Task: estimate the rev-vdW-DF2 result for Cu3SbSe3 (Pnma).
Answer: a 7.935 Å, lattice parameter b 10.459 Å and unit-cell edge length c 6.963 Å
In the lab, it shows a = 7.981, b = 10.604, c = 6.834 Å (powder, X-ray diffraction, on the paper's own axes).

Q: What does PBEsol give for AlB2-type CrB2 (P6/mmm)?
A: The a is 2.939 Å and the unit-cell edge length c is 2.997 Å.
In the lab, it shows a = 2.969, c = 3.066 Å (θ, AlB2 type).

Task: estimate the LDA result for MgB<sub>4</sub> (No. 62).
Answer: a 5.418 Å, lattice parameter b 4.344 Å and unit-cell edge length c 7.308 Å
Experimentally, it has a = 5.464, b = 4.428, c = 7.472 Å (diffraction, on the paper's own axes).

Q: What does vdW-DF3-opt2 give for Ba<sub>2</sub>Cu<sub>3</sub>O<sub>4</sub>Cl<sub>2</sub> (No. 139)?
A: The a is 5.524 Å and the unit-cell edge length c is 13.807 Å.
Experiment gives Ba2Cu3O4Cl2 (I4/mmm) a = 5.514, c = 13.824 Å (polycrystal, 298 K, XRD Rietveld refinement).

Task: estimate the RPBE result for Gd3Ga5O12 (Ia-3d).
Answer: a 12.629 Å
As measured, it has a = 12.383 Å (garnet, single crystal, Czochralski-grown, slightly contaminated during growth).

Task: estimate the rev-vdW-DF2 result for L12 UAl<sub>3</sub>.
Answer: a 4.262 Å
In experiments on UAl3 (Pm-3m), a = 4.265 Å (powder, 293 K, X-ray diffraction).

Q: What does BLYP give for Cs<sub>2</sub>HgSe<sub>2</sub> (No. 55)?
A: The a is 8.798 Å, the lattice parameter b is 10.881 Å and the unit-cell edge length c is 5.030 Å.
When it is measured, a = 8.185, b = 10.33, c = 4.711 Å (single crystal, 100 K, single-crystal X-ray diffraction, on the paper's own axes).

Q: What does BEEF-vdW give for SrB6 (Pm-3m)?
A: The a is 4.199 Å.
Measurements on it find a = 4.2 Å (CaB6 type (D21)).